compound & symmetry & system & experimental value & functional & remark & result \\
\hline
Y4Lu2WO12 & P-1 & - & - & PET-OMAD-S (machine-learned potential) & - & shear modulus (Hill average) 68.67 GPa; Young's modulus (Hill average) 176.7 GPa; highest zone-centre vibration of the computed cell 777.6 cm⁻¹; energy of mixing from Y6WO12 and Lu6WO12 in the R-3 structure 3.758 meV/atom; Poisson's ratio (Hill average) 0.286; longitudinal speed of sound in a polycrystal 5.650 km/s \\
tetragonal Al2GaP2Sb & I-4m2, no. 119 & -3.6% strain along [001], no Poisson relaxation & - & DD-RSH-CAM & - & theoretical smallest direct gap 1.627 eV \\
SrScIn & P4/nmm & - & - & PET-OMAD-S (machine-learned potential) & - & volume 31 Å³/atom \\
Ba2Sr2Zn4Si3Ge & I4mm & - & - & r²SCAN+SOC & doubtful & density of states within about 0.4 eV of the Fermi level 0.171 states/eV per atom \\
trigonal V2HfBaO8 & P-3m1, no. 164 & - & - & PBEsol & - & electron effective mass 1.13 m_e \\
orthorhombic PbPtS & Pca21, no. 29 & - & - & HSE06 & doubtful: it includes the strain energy of another functional's geometry & formation energy -0.4 eV/atom \\
orthorhombic Ag4NiRh & Pmmm, no. 47 & - & - & HSE06 & doubtful & formation energy 0.2 eV/atom \\
B19 IrW & - & (100) plane strained biaxially by +0.75% & - & WC & - & density of states within about 0.2 eV of the Fermi level 0.632 states/eV per atom; mean Fermi velocity 5.666 10⁵ m/s \\
tetragonal Cu4Ti3 & I4/mmm, no. 139 & (001) plane strained biaxially by -2% & unstrained Cu4Ti3 (I4/mmm): volume 13.86 Å³/atom (diffraction) & EAM (force field) & doubtful: it relaxed to a cell whose proportions differ from the given one's by over 8% & volume 14 Å³/atom \\
tetragonal Al2Ir3Sc & P4/mmm, no. 123 & - & - & PBEsol & - & resistivity times mean free path, ρλ (in the basal plane) 25.58 10⁻¹⁶ Ω m²; resistivity times mean free path, ρλ (along c) 25.86 10⁻¹⁶ Ω m²; Poisson's ratio (Hill average) 0.325; longitudinal speed of sound in a polycrystal 5.086 km/s; transverse speed of sound in a polycrystal 2.588 km/s; elastic Debye temperature 355.8 K \\
cubic GaPtW6 & Pm-3, no. 200 & - & - & PET-OMat-S (machine-learned potential) & - & lowest optical phonon at the zone centre (negative if imaginary) 87.51 cm⁻¹ \\
tetragonal Al2Ni3Ti & P4/mmm, no. 123 & - & - & PET-OMat-S (machine-learned potential) & without LO-TO splitting & highest zone-center phonon 318 cm-1 \\